DFT results

formula	symmetry	case	functional	result	observed
Co1 Fe7	C2/m	-1.5% uniaxial strain parallel to [001]	DFT (PBE)	net magnetization 2.29 Bohr magnetons per atom	-
Pb2SnSeTe2	Cm	-	DFT (r2SCAN)	unit-cell edge length a 23.41 Å; b 4.494 Å; lattice parameter c 7.888 Å; mass per unit volume 7.356 g/cm³; nearest-neighbor distance averaged over all atoms 3.036 Å; lattice angle β of the conventional cell 109.4 degrees	-
C5 Ge1 Si4 Sn2	Cm	-	DFT (r2SCAN)	shortest C nearest-neighbour distance 1.854 Å; longest C bond length in the first coordination shell 1.986 Å	-
TaN	P63/mmc	-	DFT (PBE)	V/N 10.9 Å3/atom	volume 9.89 Å³/atom (diffraction)
Hf1 Si4 Ti2 W1	Pm	-0.8% uniaxial strain parallel to [100]	AM05	DOS near E_F (about ±0.2 eV) 0.577 states/eV per atom	-
Hf3Ge2	P4/mbm	-3% biaxial strain in the (110) plane	r2SCAN+SOC	DOS near E_F (about ±0.2 eV) 0.604 states/eV per atom	-
In3ScAl2N6	P31m	-1.6% uniaxial strain along [11-20]	PET-MAD-S 1.6 (machine-learned potential)	V/N 13.4 Å3/atom	-
Co1 Ni2 Si6	Immm	+1.5% equibiaxial strain in (001)	GFN1-xTB (tight binding)	V/N 14.6 Å3/atom	-